Calculated properties

When Mg0.25Zn0.75Te (alloy, F-43m) is measured, the band gap is 2.4 eV (UV-vis-NIR transmittance). PBEsol predicts that ordered Mg0.25Zn0.75Te (space group #215) has a computed lowest direct band-gap energy E_dir of 1.329 eV.
HSE06 predicts that ordered PbSe0.8Te0.2 (space group #156) has a computed lowest direct band-gap energy E_dir of 1.184 eV.
rev-vdW-DF2 predicts that As4SO7 (space group #2) (under 4.5 GPa) has a directionally averaged hole effective mass (harmonic mean) of 1.021 m₀.
HSE06 predicts that Al3Cu8CoTi4 (space group #123) (under 8 GPa) (remark: doubtful: the cell isn't fully relaxed) has a total magnetic moment per atom of 0.38 μ_B/atom.
r2SCANh gives Br (space group #64) (under 1 GPa) a computed lowest direct band-gap energy E_dir of 2.660 eV.
r2SCAN gives TaHfCN (space group #156) a near-Fermi-level density of states (DOS, window half-width ≈ 0.2 eV) of 0.431 states/eV per atom.
MS-PBEl gives Ga2MgSr2As4 (space group #12) (+3% shear deformation between [100] and [010]) a near-Fermi-level density of states (DOS, window half-width ≈ 0.2 eV) of 0.107 states/eV per atom.
HSE12s gives AgSi2Sb2As (space group #9) a computed band-gap energy of 0.00 eV.
PBEsol+DMFT predicts that Cr2TiS6 (space group #12) has a highest long-lived on-site d-electron moment in the paramagnetic (PM) phase of 2.536 μB and a largest instantaneous d-shell magnetic moment of 2.934 μB.
MN12-L gives HgF (space group Fm-3m) a computed band-gap energy of 0.00 eV.
LDA gives Ta2MoCrN4 (space group P-6m2) a computed band-gap energy of 0.00 eV.
PBEsol gives GaAl3Pd2Sc3 (space group #174) an E_form of -0.81 eV atom⁻¹.
EAM (force field) gives CuCo3TaTi (space group #160) a lowest q = 0 optical phonon frequency ν_opt (minus sign if imaginary) of 59.75 cm⁻¹.
PBEsol predicts that GaAlPd5Ca (space group #42) has a mean atomic volume of 15.5 A^3/atom.
PET-OMat-S (machine-learned potential) gives InIrY (space group #12) (using the YCoIn cell parameters) a bulk modulus of 127 GPa.
In experiments on ZnS (4-layer polytype, P63mc), the volume is 19.81 Å³/atom (diffraction). optPBE-vdW gives ZnS (space group #156) a mean atomic volume of 20.4 A^3/atom.
HSE06 predicts that Co4WNb5 (space group #123) (-0.75% uniaxial deformation along [001]) has a computed band-gap energy of 0.00 eV.
r2SCAN gives SnNi2Pd (space group #123) an elastic stiffness coefficient c13 of 142.7 GPa, an elastic stiffness coefficient c33 of 237.9 GPa, an elastic stiffness coefficient c44 of 99.10 GPa, a Poisson's ratio νH in the Hill approximation of 0.315, a longitudinal wave velocity of the polycrystalline aggregate of 5.215 km s⁻¹ and a polycrystalline transverse sound velocity of 2.712 km s⁻¹.
BEEF-vdW predicts that Sc2CrNi9 (space group P4/mmm) (+0.5% uniaxial strain along [001]) has a total magnetic moment per atom of 0.09 μ_B/atom.
SCAN0 gives In8P7As (space group Fmm2) a computed band-gap energy of 2.00 eV.
As measured, Pd3Fe (Pm-3m) has a saturation moment per atom of 1.1 μB (magnetic induction). HSE06 gives L12 Pd3Fe a total magnetic moment per atom of 1.14 μ_B/atom.
PET-OMat-S (machine-learned potential) gives AlCr8 (space group #139) a bulk modulus of 177 GPa.
As measured, Na2O (α, cubic) has a formation enthalpy of -418 kJ/mol, or -1.44 eV/atom (298 K). PBEsol+D3(BJ) gives Na2O (space group #166) (remark: doubtful: it includes the strain energy of another functional's geometry) an E_form of -1.22 eV atom⁻¹.
WC gives ZrSc2Cd (space group #123) ((001) plane strained biaxially by +2.25%) a computed band-gap energy of 0.00 eV.